BaZnGa2Al (space group I-4m2), neutral O interstitial, 25-atom cell
functional: HSEsol
average DOS within approximately ±0.4 eV of the Fermi level: 0.288 states/eV per atom

VTe2 (space group No. 160), nanosheet, number of layers: 3
functional: rev-vdW-DF2
work function: 5.19 eV
experiment: VTe2 (P-3m1): work function = 4.7 eV (film, 1 layer, (001) face, 300 K, synchrotron photoemission)

MnIr8 (space group I4/mmm)
functional: DFT (PBEsol)
unit-cell edge length a: 8.068 angstrom
c lattice constant: 3.801 angstrom

H2P2ZrO6 (space group P-3), sheet, 2 layers
functional: rVV10
hole effective mass mh* harmonically averaged over directions: 3.899 m₀